First-principles data

Formula, Symmetry, System, Theory, Remark, Result, observed
tetragonal CaWO4, "I41/a, #88", -, DFT-r2SCAN, "of the electrons alone, at long wavelengths", refractive index 1.90; birefringence 0.0111, "refractive index = 1.918 (scheelite, at 589 nm), size of the birefringence = 0.016 (scheelite, single crystal, at 589 nm)"
paraelectric SbSI, Pnma, -, PBE0, -, calculated band gap 2.99 eV, "band gap = 1.89 eV (paraelectric orthorhombic Pnma, single crystal, 300 K, optical absorption spectroscopy)"
rhombohedral NaLuS2, "R-3m, #166", -, r2SCAN0, -, volume 21.6 Å³ per atom, "volume = 21.69 Å³/atom (300 K, diffraction)"
rutile-type NiF2, -, -, optB88-vdW, in its own antiferromagnetic order, net moment 0.00 μB per atom, -
CaCu5-type LaNi5, P6/mmm, -, optB86b-vdW, -, energy of formation -0.29 eV per atom, "formation enthalpy = -0.2748 eV/atom (298 K, HCl solution calorimetry)"
α-BeO, -, on the r2SCAN structure, "G0W0 and the Bethe-Salpeter equation, for the lowest exciton, which may be dark or indirect", -, calculated optical gap 10.47 eV, "band gap = 10.5 eV (300 K, average over anisotropy)"
pyrite-type ZnS2, -, -, DFT (LDA), -, volume 16.5 Å³ per atom, -
VMoO5, P4/n, -, vdW-DF3-opt2, -, lattice constant a 6.595 Å; lattice constant c 4.297 Å, a = 6.608 Å
α-V2C, -, -, revPBE, -, volume 11.1 Å³ per atom, volume = 10.99 Å³/atom (diffraction)
orthorhombic Ba2GdInTe5, "Cmc21, #36", -, DFT-HSE06, -, volume 37.2 Å³ per atom, "volume = 35.32 Å³/atom (153 K, diffraction)"
rock-salt AgBr, "Fm-3m, #225", -, DFT-HSE06, -, volume 24.9 Å³ per atom, volume = 24.07 Å³/atom (diffraction)
orthorhombic BaMgF4, "Cmc21, #36", -, optB88-vdW, -, isotropic shear modulus 32.3 GPa; isotropic Young's modulus 82.2 GPa; isotropic Poisson's ratio 0.271; elastic constant C11 136 GPa; elastic constant C12 35.6 GPa; elastic constant C13 64.9 GPa, "shear modulus = 33.18 GPa (orthorhombic, 293 K, Hill average of single-crystal constants, ultrasonic pulse), Poisson's ratio = 0.269 (orthorhombic, 293 K, Hill average of measured single-crystal constants, ultrasonic pulse)"
hexagonal FeGe, -, -, optB88-vdW, in its own antiferromagnetic order, net moment 0.00 μB per atom, "FeGe (B20, P213): saturation moment per atom = 0.5 μB (bulk, field-saturated helimagnet)"
Lu2O3, Ia-3, -, BLYP, -, bulk modulus 142 GPa, bulk modulus = 139 GPa (293 K)
trigonal Ca(OH)2, "P-3m1, #164", -, PBE+D3, -, elastic constant C33 51.4 GPa; elastic constant C44 13.2 GPa; elastic constant C66 36.2 GPa, "C33 = 32.6 GPa (portlandite), C44 = 12 GPa (single crystal, Brillouin scattering), C66 = 31.55 GPa (portlandite)"
bismuthinite (Bi2S3), "Pnma, #62", -, r2SCAN+rVV10, the highest of several in any direction, LO phonon at Γ 305 cm⁻¹, -
pyrite-type NiS2, -, -, OFR2, -, spin moment of Ni 0.99 μB, ordered moment = 1.17 μB (for Ni)
KFeO2, Pbca, -, r2SCAN+D3, -, spin moment of Fe 3.49 μB, ordered moment = 3.91 μB (for Fe)
trigonal Se, P3221, -, RPBE, it relaxed far from the starting structure, calculated band gap 1.85 eV, band gap = 1.8 eV (0 K)
C40 VSi2, -, -, BEEF-vdW, -, energy of formation -0.47 eV per atom, formation enthalpy = -125.52 kJ/mol (298 K)
rock-salt PbTe, "Fm-3m, #225", -, r2SCANh, "negative for an imaginary frequency, though too near zero to be told from a real one; without LO-TO splitting", top optical phonon -15 cm⁻¹, "highest zone-centre phonon = 31.46 cm⁻¹ (rocksalt, 296 K, inelastic neutron scattering)"
C15 ZrV2, -, -, r2SCAN+rVV10, -, lattice constant a 7.391 Å, "a = 7.44 Å (C15, X-ray diffraction)"
anti-CdI2-type Ta2C, -, -, DFT-r2SCAN, -, energy of formation -0.69 eV per atom, "formation enthalpy = -210 kJ/mol, or -0.72 eV/atom (298.15 K)"
orthorhombic CsDyCdSe3, "Cmcm, #63", -, BEEF-vdW, -, lattice constant a 4.325 Å; lattice constant b 16.443 Å; lattice constant c 11.268 Å, "a = 4.242, b = 15.827, c = 11.083 Å (153 K, diffraction, on the paper's own axes)"